Computed values

## W₂RbO₆ (Fd3̄m), biaxially strained by +1.6% in the (001) plane
DFT-LDA results
remark: doubtful: the average over energy may be far from the value at the Fermi level itself, and can even change the other way
density of states within about 0.4 eV of the Fermi level: 0.501 states/eV per atom

## AlB₂N₃ (Cmc2₁), biaxially strained by +1.6% in the (010) plane
HSE06@PBE results
calculated band gap: 6.11 eV

## InGaAlP3 (Imm2)
GFN1-xTB (tight binding) results
shear modulus (Hill average): 33.66 GPa
Young's modulus (Hill average): 87.37 GPa
Poisson's ratio (Hill average): 0.298
Vickers hardness (empirical estimate): 5.083 GPa
longitudinal speed of sound in a polycrystal: 5.665 km/s
transverse speed of sound in a polycrystal: 3.040 km/s

## ZnMnPCl, nanosheet
HSE03 results
remark: not the ground state
largest spin moment on one atom: 4.474 μB

## InGaAl2O6 (Cm), +0.5% uniaxial strain along [100]
DFT (PBE) results
electron effective mass: 0.30 electron masses

## Pb3ZrTi2O9 (Pm)
SCAN results
remark: doubtful
hole mass (harmonic mean over directions): 0.533 m_e

## Ba2TiZrO6 (P4/mmm)
DFT (PBEsol) results
calculated smallest direct gap: 2.348 eV

## cubic CaF₂
DFT (PBE) results
volume: 13.9 Å³ per atom
experimental value: volume = 13.59 Å³/atom (diffraction)

## Ti2SnO6 (C222)
DFT (PBE) results
remark: doubtful
electron effective mass: 1.50 electron masses

## ordered Sc₀.₇₅Al₀.₂₅N (Pmmm)
PET-MAD-S 1.6 (machine-learned potential) results
shear modulus (Hill average): 170.0 GPa
Young's modulus (Hill average): 401.1 GPa
Poisson's ratio (Hill average): 0.180
longitudinal speed of sound in a polycrystal: 10.10 km/s
transverse speed of sound in a polycrystal: 6.310 km/s
elastic Debye temperature: 942.3 K

## ordered SnS₀.₈Te₀.₂ (I4/m)
rVV10 results
volume: 27.4 Å³ per atom

## MgCaAsI (Pmm2), biaxially strained by +0.5% in the (001) plane
PBE+D3 results
calculated smallest direct gap: 1.365 eV